Compound, Space group, System, Theory, Result, experimental value
Sr3La(CN2)2F5, "Cm, monoclinic", -, DFT (r2SCAN), crystallographic density D_x 4.44 g/cm³; formation energy ΔE_cp relative to the most competing phases -4 meV per atom; cohesive energy 5.80 eV per atom, -
PrInS2, "R-3m, rhombohedral", -, r²SCAN+rVV10, crystallographic density D_x 4.80 g/cm³; formation energy ΔE_cp relative to the most competing phases 133 meV per atom, -
ordered Mg0.2Cd0.8O, "I-4, tetragonal", -, DFT (r2SCAN), E_f -1.50 eV per atom, -
Ba2NbO4, I4/mmm, no spin, DFT (r2SCAN), crystallographic density D_x 6.36 g/cm³; cohesive energy 6.14 eV per atom; D(E_F) 0.393 per eV per atom, -
Ba15Hf16SnO48, "R3m, rhombohedral", no spin, r²SCAN0, E_f -3.64 eV per atom, -
D03 triiron silicide(110) surface, -, slab: large, RPBE, H adsorption energy (RPBE) -0.71 eV; DFT-RPBE CH3 adsorption energy 0.46 eV; E_ads(H) − E_ads(CH3) (RPBE) -1.17 eV, -
Bi14MoO24, "P1, triclinic", molybdenum on the bismuth site, "the study of a defect (r²SCAN, against HSE06's band edges)", ΔE_f of the defect at midgap under optimal growth conditions for its formation 0.06 eV, -
Ti2TaC2, C2/c, dilute Rh solute, DFT (r2SCAN), dissolution energy of rhodium 1.38 eV; dissolution energy of rhodium at saturation 2.76 eV; ΔV_rel(Rh) -3.2 Å3, -
ludwigite-type Ni2CrO2(BO3), -, -, r²SCAN+U, compression modulus 199 GPa, -
MnPd7P2(103) surface, "I4/mmm, tetragonal", -, DFT (r2SCAN), surface energy γ 1.31 J m⁻², -
CuZn2GaSe4(103) surface, "I-4, tetragonal", -, DFT (r2SCAN), surface energy γ 0.53 J m⁻², -
Ge2SiO6, Ibam, O vacancy, "the study of a defect (r²SCAN, against HSE06's band edges)", E_f(V_O) at E_F = E_VBM + E_g/2 in the O-poor limit 0.38 eV, -
Nb8Rh23Ag, "P4/mmm, tetragonal", -, DFT (r2SCAN), E_f -0.53 eV per atom, -
chalcopyrite MgSiAs2, I-42d, -, G0W0@r²SCAN, computed G0W0 band gap 2.08 eV, optical gap = 1.83 eV (at an unstated temperature)
Zr4SiC3, "P63/mmc, hexagonal", -, DFT (r2SCAN), compression modulus 186 GPa, -
BaGa2Si2O8, "C2/c, monoclinic", silver interstitial defect, DFT (r2SCAN), interstitial silver binding energy -3.39 eV; change in total magnetic moment of the cell on adding one Ag atom 0.00 μ_B, -